First-principles data

Formula  Symmetry  Case  Method  Remark  Result  experiment
Cu2Sc2Sr3O5Se2  I4/mmm  -  r2SCAN+D3(BJ)-ATM  -  computed widest band gap in the vicinity of the Fermi level 2.097 eV; computed energy gap between occupied and unoccupied states 2.097 eV  band gap 2.9 eV
Pb3O4  Pbam  P substituting for Pb (site 1 of 2), 1 in 12  HSE06  doubtful: the run may have ended in a false, metastable or unconverged electronic or spin state  computed widest band gap in the vicinity of the Fermi level 0.392 eV; computed energy gap between occupied and unoccupied states 0.000 eV; cell spin magnetic moment 0.000 Bohr magnetons; highest spin magnetic moment among all atomic sites 0.000 Bohr magnetons  undoped Pb3O4 (red lead, P42/mbc): band gap 2.14 eV
AlB4N5  Imm2  As substituting for N (next to 3 B), 1 in 25  DD-PBE0  -  computed widest band gap in the vicinity of the Fermi level 4.389 eV; computed energy gap between occupied and unoccupied states 4.389 eV  -
Al4CO4  Cmc21  -  r2SCAN+D3(BJ)-ATM  -  computed widest band gap in the vicinity of the Fermi level 4.340 eV; computed energy gap between occupied and unoccupied states 4.340 eV  -
ZnWO4  P2/c  Cd substituting for Zn, 1 in 4  EV93  -  computed widest band gap in the vicinity of the Fermi level 3.164 eV; computed energy gap between occupied and unoccupied states 3.164 eV  -
lead zirconium titanium oxide Pb3Zr2TiO9  Amm2  neutral vacancy on the Pb sublattice (site 2 of 2), 30-atom cell  HSE06  -  computed widest band gap in the vicinity of the Fermi level 3.952 eV; computed energy gap between occupied and unoccupied states 0.000 eV  -
barium strontium telluride Ba4SrTe5  R-3m  neutral F interstitial defect, 30-atom cell  AK13  -  computed widest band gap in the vicinity of the Fermi level 3.299 eV; computed energy gap between occupied and unoccupied states 0.000 eV  -
rubidium gold bromide Rb4AuBr3  Cmmm  neutral vacancy on the Br sublattice (site 1 of 2), 32-atom cell  LDA  -  computed widest band gap in the vicinity of the Fermi level 2.736 eV; computed energy gap between occupied and unoccupied states 0.000 eV  -